Computed values

Calculations on MgBe2Te3 (Cc) (temperature: 300) with DFT-HSE06 yield a maximum directional lattice thermal conductivity κ_lat at room temperature (BTE with HSE06 force constants) of 16.71 W m⁻¹ K⁻¹, an average isotopically pure lattice thermal conductivity at room temperature (BTE, HSE06) of 18.65 W m⁻¹ K⁻¹, a 4ph share of the total scattering rate of heat-carrying phonons at room temperature (HSE06 phonon BTE) of 10.3 %, a phonon mean-free-path at a normalised accumulated thermal conductivity of 0.5 at room temperature (Peierls–Boltzmann equation, HSE06) of 133.5 nm, a lattice contribution to the a-axis thermal conductivity at room temperature (HSE06 + BTE) of 16.71 W m⁻¹ K⁻¹ and a bb component of the lattice thermal conductivity tensor at room temperature (BTE with HSE06 force constants) of 15.36 W m⁻¹ K⁻¹.

Calculations on lithium metaborate (I-42d, tetragonal) (temperature: 300) with DFT-HSE06 yield a maximum directional lattice thermal conductivity κ_lat at room temperature (BTE with HSE06 force constants) of 38.25 W m⁻¹ K⁻¹, an average isotopically pure lattice thermal conductivity at room temperature (BTE, HSE06) of 37.96 W m⁻¹ K⁻¹, a 4ph share of the total scattering rate of heat-carrying phonons at room temperature (HSE06 phonon BTE) of 4.0 %, a phonon mean-free-path at a normalised accumulated thermal conductivity of 0.5 at room temperature (Peierls–Boltzmann equation, HSE06) of 73.1 nm, a lattice contribution to the a-axis thermal conductivity at room temperature (HSE06 + BTE) of 35.84 W m⁻¹ K⁻¹ and a bb component of the lattice thermal conductivity tensor at room temperature (BTE with HSE06 force constants) of 35.84 W m⁻¹ K⁻¹.

With DFT-HSE06, we obtain for Li5Ni3Ti2O10 (P-1, triclinic) (temperature: 300) (remark: without scattering by spins) a maximum directional lattice thermal conductivity κ_lat at room temperature (BTE with HSE06 force constants) of 5.80 W m⁻¹ K⁻¹, an average isotopically pure lattice thermal conductivity at room temperature (BTE, HSE06) of 5.37 W m⁻¹ K⁻¹, a lattice contribution to the a-axis thermal conductivity at room temperature (HSE06 + BTE) of 5.61 W m⁻¹ K⁻¹, a bb component of the lattice thermal conductivity tensor at room temperature (BTE with HSE06 force constants) of 5.08 W m⁻¹ K⁻¹ and a HSE06 κph(300 K) along the crystallographic c axis from the Peierls–Boltzmann equation of 5.16 W m⁻¹ K⁻¹.

Calculations on indium titanate (Pnma, orthorhombic) (temperature: 300) with DFT-HSE06 yield a maximum directional lattice thermal conductivity κ_lat at room temperature (BTE with HSE06 force constants) of 5.70 W m⁻¹ K⁻¹, an average isotopically pure lattice thermal conductivity at room temperature (BTE, HSE06) of 4.97 W m⁻¹ K⁻¹, a 4ph share of the total scattering rate of heat-carrying phonons at room temperature (HSE06 phonon BTE) of 6.0 %, a phonon mean-free-path at a normalised accumulated thermal conductivity of 0.5 at room temperature (Peierls–Boltzmann equation, HSE06) of 46.1 nm, a lattice contribution to the a-axis thermal conductivity at room temperature (HSE06 + BTE) of 5.04 W m⁻¹ K⁻¹ and a bb component of the lattice thermal conductivity tensor at room temperature (BTE with HSE06 force constants) of 5.70 W m⁻¹ K⁻¹.

Calculations on CuAu-ordered InAlAs2 with DFT-HSE06 yield a maximum directional lattice thermal conductivity κ_lat at room temperature (BTE with HSE06 force constants) of 28.59 W m⁻¹ K⁻¹.

Calculations on beta-indium monoselenide (temperature: 300) with HSE06+D3 yield a maximum directional lattice thermal conductivity κ_lat at room temperature (BTE with HSE06 force constants) of 10.00 W m⁻¹ K⁻¹, an average isotopically pure lattice thermal conductivity at room temperature (BTE, HSE06) of 7.50 W m⁻¹ K⁻¹, a 4ph share of the total scattering rate of heat-carrying phonons at room temperature (HSE06 phonon BTE) of 15.8 %, a phonon mean-free-path at a normalised accumulated thermal conductivity of 0.5 at room temperature (Peierls–Boltzmann equation, HSE06) of 65.1 nm, a lattice contribution to the a-axis thermal conductivity at room temperature (HSE06 + BTE) of 10.00 W m⁻¹ K⁻¹ and a bb component of the lattice thermal conductivity tensor at room temperature (BTE with HSE06 force constants) of 10.00 W m⁻¹ K⁻¹. Experiment gives InSe (γ, R3m) a thermal conductivity of 10.42 W/(m K) (in the basal plane).

Calculations on Ba2IrO5 (Pnma, orthorhombic) (temperature: 300) with DFT-HSE06 (remark: without scattering by spins) yield a maximum directional lattice thermal conductivity κ_lat at room temperature (BTE with HSE06 force constants) of 1.84 W m⁻¹ K⁻¹, an average isotopically pure lattice thermal conductivity at room temperature (BTE, HSE06) of 1.17 W m⁻¹ K⁻¹, a lattice contribution to the a-axis thermal conductivity at room temperature (HSE06 + BTE) of 0.94 W m⁻¹ K⁻¹, a bb component of the lattice thermal conductivity tensor at room temperature (BTE with HSE06 force constants) of 1.84 W m⁻¹ K⁻¹ and a HSE06 κph(300 K) along the crystallographic c axis from the Peierls–Boltzmann equation of 0.71 W m⁻¹ K⁻¹.

With DFT-HSE06, we obtain for LuAgTe2 (P3m1) a maximum directional lattice thermal conductivity κ_lat at room temperature (BTE with HSE06 force constants) of 1.01 W m⁻¹ K⁻¹.

Calculations on orthorhombic dicalcium stannide (temperature: 300) with DFT-HSE06 yield a maximum directional lattice thermal conductivity κ_lat at room temperature (BTE with HSE06 force constants) of 1.56 W m⁻¹ K⁻¹, an average isotopically pure lattice thermal conductivity at room temperature (BTE, HSE06) of 1.41 W m⁻¹ K⁻¹, a 4ph share of the total scattering rate of heat-carrying phonons at room temperature (HSE06 phonon BTE) of 6.2 %, a phonon mean-free-path at a normalised accumulated thermal conductivity of 0.5 at room temperature (Peierls–Boltzmann equation, HSE06) of 13.0 nm, a lattice contribution to the a-axis thermal conductivity at room temperature (HSE06 + BTE) of 1.24 W m⁻¹ K⁻¹ and a bb component of the lattice thermal conductivity tensor at room temperature (BTE with HSE06 force constants) of 1.56 W m⁻¹ K⁻¹.

With DFT-HSE06, we obtain for quartz-type gallium phosphate (temperature: 300) a maximum directional lattice thermal conductivity κ_lat at room temperature (BTE with HSE06 force constants) of 3.58 W m⁻¹ K⁻¹, an average isotopically pure lattice thermal conductivity at room temperature (BTE, HSE06) of 2.62 W m⁻¹ K⁻¹, a 4ph share of the total scattering rate of heat-carrying phonons at room temperature (HSE06 phonon BTE) of 44.0 %, a phonon mean-free-path at a normalised accumulated thermal conductivity of 0.5 at room temperature (Peierls–Boltzmann equation, HSE06) of 31.1 nm, a lattice contribution to the a-axis thermal conductivity at room temperature (HSE06 + BTE) of 2.14 W m⁻¹ K⁻¹ and a bb component of the lattice thermal conductivity tensor at room temperature (BTE with HSE06 force constants) of 2.14 W m⁻¹ K⁻¹.

With DFT-HSE06, we obtain for MgGa2GeN4 (I-42m, tetragonal) a maximum directional lattice thermal conductivity κ_lat at room temperature (BTE with HSE06 force constants) of 91.94 W m⁻¹ K⁻¹.

With DFT-HSE06, we obtain for MnFeGaO4 (Imma, orthorhombic) (temperature: 300) (remark: without scattering by spins) a maximum directional lattice thermal conductivity κ_lat at room temperature (BTE with HSE06 force constants) of 16.60 W m⁻¹ K⁻¹, an average isotopically pure lattice thermal conductivity at room temperature (BTE, HSE06) of 16.31 W m⁻¹ K⁻¹, a lattice contribution to the a-axis thermal conductivity at room temperature (HSE06 + BTE) of 16.20 W m⁻¹ K⁻¹, a bb component of the lattice thermal conductivity tensor at room temperature (BTE with HSE06 force constants) of 16.60 W m⁻¹ K⁻¹ and a HSE06 κph(300 K) along the crystallographic c axis from the Peierls–Boltzmann equation of 15.95 W m⁻¹ K⁻¹.

With DFT-HSE06, we obtain for MgZnSeS (P3m1) (temperature: 300) a maximum directional lattice thermal conductivity κ_lat at room temperature (BTE with HSE06 force constants) of 12.87 W m⁻¹ K⁻¹, an average isotopically pure lattice thermal conductivity at room temperature (BTE, HSE06) of 13.06 W m⁻¹ K⁻¹, a 4ph share of the total scattering rate of heat-carrying phonons at room temperature (HSE06 phonon BTE) of 14.0 %, a phonon mean-free-path at a normalised accumulated thermal conductivity of 0.5 at room temperature (Peierls–Boltzmann equation, HSE06) of 103.2 nm, a lattice contribution to the a-axis thermal conductivity at room temperature (HSE06 + BTE) of 12.18 W m⁻¹ K⁻¹ and a bb component of the lattice thermal conductivity tensor at room temperature (BTE with HSE06 force constants) of 12.18 W m⁻¹ K⁻¹.

Calculations on MgZnTi2O6 (R3, rhombohedral) with DFT-HSE06 yield a maximum directional lattice thermal conductivity κ_lat at room temperature (BTE with HSE06 force constants) of 6.24 W m⁻¹ K⁻¹.

Calculations on thortveitite-type scandium disilicate (temperature: 300) with DFT-HSE06 yield a maximum directional lattice thermal conductivity κ_lat at room temperature (BTE with HSE06 force constants) of 11.64 W m⁻¹ K⁻¹, an average isotopically pure lattice thermal conductivity at room temperature (BTE, HSE06) of 10.50 W m⁻¹ K⁻¹, a 4ph share of the total scattering rate of heat-carrying phonons at room temperature (HSE06 phonon BTE) of 12.0 %, a phonon mean-free-path at a normalised accumulated thermal conductivity of 0.5 at room temperature (Peierls–Boltzmann equation, HSE06) of 43.2 nm, a lattice contribution to the a-axis thermal conductivity at room temperature (HSE06 + BTE) of 10.25 W m⁻¹ K⁻¹ and a bb component of the lattice thermal conductivity tensor at room temperature (BTE with HSE06 force constants) of 9.64 W m⁻¹ K⁻¹. Measurements on Sc2Si2O7 (C2/m) find a thermal conductivity of 9.3 W/(m K) (polycrystal, 295 K, steady-state thermoreflectance).

With DFT-HSE06, we obtain for β-silicon nitride (P6_3/m, hexagonal) a maximum directional lattice thermal conductivity κ_lat at room temperature (BTE with HSE06 force constants) of 325.01 W m⁻¹ K⁻¹ and a HSE06 gain in phonon thermal conductivity at room temperature on removing isotope scattering of 5.3 %.

Calculations on hexagonal dysprosium indate (temperature: 300) with DFT-HSE06 yield a maximum directional lattice thermal conductivity κ_lat at room temperature (BTE with HSE06 force constants) of 11.77 W m⁻¹ K⁻¹, an average isotopically pure lattice thermal conductivity at room temperature (BTE, HSE06) of 11.00 W m⁻¹ K⁻¹, a 4ph share of the total scattering rate of heat-carrying phonons at room temperature (HSE06 phonon BTE) of 3.7 %, a phonon mean-free-path at a normalised accumulated thermal conductivity of 0.5 at room temperature (Peierls–Boltzmann equation, HSE06) of 117.1 nm, a lattice contribution to the a-axis thermal conductivity at room temperature (HSE06 + BTE) of 10.37 W m⁻¹ K⁻¹ and a bb component of the lattice thermal conductivity tensor at room temperature (BTE with HSE06 force constants) of 10.37 W m⁻¹ K⁻¹.

With DFT-HSE06, we obtain for TmAgW2O8 (I-4, tetragonal) (temperature: 300) a maximum directional lattice thermal conductivity κ_lat at room temperature (BTE with HSE06 force constants) of 1.62 W m⁻¹ K⁻¹, an average isotopically pure lattice thermal conductivity at room temperature (BTE, HSE06) of 1.58 W m⁻¹ K⁻¹, a 4ph share of the total scattering rate of heat-carrying phonons at room temperature (HSE06 phonon BTE) of 6.9 %, a phonon mean-free-path at a normalised accumulated thermal conductivity of 0.5 at room temperature (Peierls–Boltzmann equation, HSE06) of 5.0 nm, a lattice contribution to the a-axis thermal conductivity at room temperature (HSE06 + BTE) of 1.62 W m⁻¹ K⁻¹ and a bb component of the lattice thermal conductivity tensor at room temperature (BTE with HSE06 force constants) of 1.62 W m⁻¹ K⁻¹.

With DFT-HSE06, we obtain for beta-dicalcium silicate (P2_1/c, monoclinic) (temperature: 300) a maximum directional lattice thermal conductivity κ_lat at room temperature (BTE with HSE06 force constants) of 2.80 W m⁻¹ K⁻¹, an average isotopically pure lattice thermal conductivity at room temperature (BTE, HSE06) of 2.43 W m⁻¹ K⁻¹, a 4ph share of the total scattering rate of heat-carrying phonons at room temperature (HSE06 phonon BTE) of 14.3 %, a phonon mean-free-path at a normalised accumulated thermal conductivity of 0.5 at room temperature (Peierls–Boltzmann equation, HSE06) of 9.5 nm, a lattice contribution to the a-axis thermal conductivity at room temperature (HSE06 + BTE) of 2.20 W m⁻¹ K⁻¹ and a bb component of the lattice thermal conductivity tensor at room temperature (BTE with HSE06 force constants) of 2.80 W m⁻¹ K⁻¹.

Calculations on BaCu2O2 (I4_1/amd, tetragonal) with DFT-HSE06 yield a maximum directional lattice thermal conductivity κ_lat at room temperature (BTE with HSE06 force constants) of 2.79 W m⁻¹ K⁻¹.

With DFT-HSE06, we obtain for MnPd3O6 (Cmmm, orthorhombic) (temperature: 300) (remark: without scattering by spins) a maximum directional lattice thermal conductivity κ_lat at room temperature (BTE with HSE06 force constants) of 31.70 W m⁻¹ K⁻¹, an average isotopically pure lattice thermal conductivity at room temperature (BTE, HSE06) of 26.16 W m⁻¹ K⁻¹, a lattice contribution to the a-axis thermal conductivity at room temperature (HSE06 + BTE) of 25.36 W m⁻¹ K⁻¹, a bb component of the lattice thermal conductivity tensor at room temperature (BTE with HSE06 force constants) of 19.02 W m⁻¹ K⁻¹ and a HSE06 κph(300 K) along the crystallographic c axis from the Peierls–Boltzmann equation of 31.70 W m⁻¹ K⁻¹.

With DFT-HSE06, we obtain for InAlSb2 (P-4m2, tetragonal) a maximum directional lattice thermal conductivity κ_lat at room temperature (BTE with HSE06 force constants) of 19.59 W m⁻¹ K⁻¹.

Calculations on AgMg2InTe4 (I-42m) with DFT-HSE06 yield a maximum directional lattice thermal conductivity κ_lat at room temperature (BTE with HSE06 force constants) of 3.25 W m⁻¹ K⁻¹.

Calculations on α-bismuth tantalate with DFT-HSE06 yield a maximum directional lattice thermal conductivity κ_lat at room temperature (BTE with HSE06 force constants) of 4.36 W m⁻¹ K⁻¹.